Computed values

cubic Cr₃Ir (Pm3̄n, No. 223), 5 GPa / optB88-vdW / density of states within about 0.2 eV of the Fermi level: 1.466 states/eV per atom
tetragonal Ta₂Cd (I4/mmm, No. 139) / DFT (PBEsol) / volume: 18.4 Å³ per atom
rhombohedral Pb₃CdTe₄ (R3̄m, No. 166), biaxial ε∥ = +2.4%, (0001) plane / PET-MAD-S 1.6 (machine-learned potential) / energy relative to the unstrained cell: 6.521 meV/atom / mean in-plane stress, positive in tension: 1.286 GPa
tetragonal CoRh₆Ni (I4/mmm, No. 139) / DFT (PBEsol) / density of states within about 0.4 eV of the Fermi level: 1.516 states/eV per atom / spin polarisation near the Fermi level: -0.83 % / shear modulus (Hill average): 144.1 GPa / Young's modulus (Hill average): 366.8 GPa / highest zone-centre vibration of the computed cell: 255.1 cm⁻¹ / largest spin moment on one atom: 1.728 μB
orthorhombic MnFe₅Pd₂ (Pmmm, No. 47) / DFT (PBEsol) / volume: 12.6 Å³ per atom
tetragonal Ru₆CoNi₃ (P4mm, No. 99), -3.6% biaxial strain in (001), no Poisson relaxation / DFT (PBEsol) / mean distance to the nearest neighbour: 2.500 Å / shortest distance from Ni to its first shell of neighbours: 2.504 Å / longest distance from Ni to its first shell of neighbours: 2.526 Å
cubic Zr₆PdGa (Pm3̄, No. 200) / LAK (remark: doubtful: it includes the strain energy of another functional's geometry) / energy of formation: -0.23 eV per atom
HfTa4C3N (Cm), +0.5% uniaxial strain along [100] / TPSS / density of states within about 0.2 eV of the Fermi level: 0.430 states/eV per atom
1T-NbS2 (P-3m1), at 1.5 GPa / HLE17 / density of states within about 0.2 eV of the Fermi level: 0.678 states/eV per atom / mean Fermi velocity: 3.889 10⁵ m/s
hexagonal ZrPtSi (P6₃mc, No. 186) / r2SCAN meta-GGA / volume: 17.2 Å³ per atom [measured: ZrPtSi (Pnma): volume = 16.17 Å³/atom (295 K, diffraction)]
rhombohedral Co₂Cu₄Al (R3m, No. 160) / EAM (force field) / volume: 12.2 Å³ per atom
tetragonal YCrPt₆ (P4/mmm, No. 123) / N12 / density of states within about 0.2 eV of the Fermi level: 1.079 states/eV per atom / spin polarisation near the Fermi level: 48.87 % / largest spin moment on one atom: 2.517 μB
monoclinic SnHg₅S₃Te₃ (Cm, No. 8) / DFT (PBEsol) / energy of formation: -0.12 eV per atom
rhombohedral HgZnSSe (R3m, No. 160), biaxial ε∥ = -3%, (0001) plane / DFT-LDA (remark: without LO-TO splitting) / top optical phonon: 292 cm⁻¹
SbB7P6As2 (P3m1) / GFN1-xTB (tight binding) / density of states within about 0.4 eV of the Fermi level: 0.087 states/eV per atom
trigonal LaScCu₂O₄ (P3̄m1, No. 164) / r2SCAN meta-GGA / elastic constant C33: 279.9 GPa / elastic constant C44: 12.27 GPa / Poisson's ratio (Hill average): 0.393 / longitudinal speed of sound in a polycrystal: 5.587 km/s / transverse speed of sound in a polycrystal: 2.342 km/s / elastic Debye temperature: 316.0 K
hexagonal UNi₆Ge₆ (P6/mmm, No. 191) / DFT (PBEsol) / volume: 13.6 Å³ per atom
hexagonal MnB₂ (P6/mmm, No. 191) / DFT (PBEsol) / net moment: 0.00 μB per atom [measured: saturation moment per atom = 0.0833 μB (AlB2 type, bulk magnetic measurements)]
orthorhombic Sr₄Rh₃P (Pmm2, No. 25) / r2SCAN meta-GGA / energy of formation: -0.55 eV per atom
tetragonal B₂PAs (I4̄2d, No. 122), +1.6% uniaxial strain parallel to [001] / DFT (PBEsol) / mean electron mass: 0.30 electron masses
monoclinic Pb₃CdSeTe₃ (Cm, No. 8), 4 GPa / DFT-LDA / calculated smallest direct gap: 0.799 eV
orthorhombic PdLi₄ (Immm, No. 71) / PET-OMAD-S (machine-learned potential) / lowest optical phonon at the zone centre (negative if imaginary): 87.08 cm⁻¹
rhombohedral LaFeO₃, +2% strain along the [112̄0] axis, no transverse cell relaxation / DFT-LDA / largest spin moment on one atom: 3.560 μB [measured: unstrained LaFeO3 (Pnma): ordered moment = 4.65 μB (for Fe, 43 K, neutron powder diffraction)]
tetragonal AgAl₃Bi₂Se₂ (P4̄m2, No. 115), 2 GPa / HSE06 hybrid DFT / change in volume: -3.704 %
trigonal Sr₄Au₄AsPBi₂ (P3m1, No. 156) / r2SCAN meta-GGA / volume: 27.2 Å³ per atom
Mg2Y3Sn (P-3m1), on the lattice of Mg2Y3Al / r2SCAN+rVV10 / density of states within about 0.2 eV of the Fermi level: 0.584 states/eV per atom
monoclinic W₄Pd₅Pt₃ (C2, No. 5) / EAM (force field) / volume: 16.1 Å³ per atom
rhombohedral Ti₈SiC₃ (R3̄m, No. 166), biaxial ε∥ = +2.4%, (101̄0) plane / DFT (PBEsol) / density of states within about 0.4 eV of the Fermi level: 0.732 states/eV per atom / energy relative to the unstrained cell: 10.16 meV/atom / mean in-plane stress, positive in tension: 4.610 GPa
tetragonal LaAlOSe₂ (P4/nmm, No. 129) / MACE-MPA-0 (machine-learned potential) / lowest optical phonon at the zone centre (negative if imaginary): -182.5 cm⁻¹
cubic MnFeSi₂ (Fm3̄m, No. 225) / DFT-LDA / density of states within about 0.2 eV of the Fermi level: 0.768 states/eV per atom / mean Fermi velocity: 3.306 10⁵ m/s
LaNiAl (C2/m), +1.12% shear strain between [010] and [100] / SevenNet-l3i5 (machine-learned potential) / energy relative to the unstrained cell: 0.287 meV/atom / shear stress: 0.390 GPa
Nb8Re (I4/mmm) / HSE06 hybrid DFT / energy of formation: -0.12 eV per atom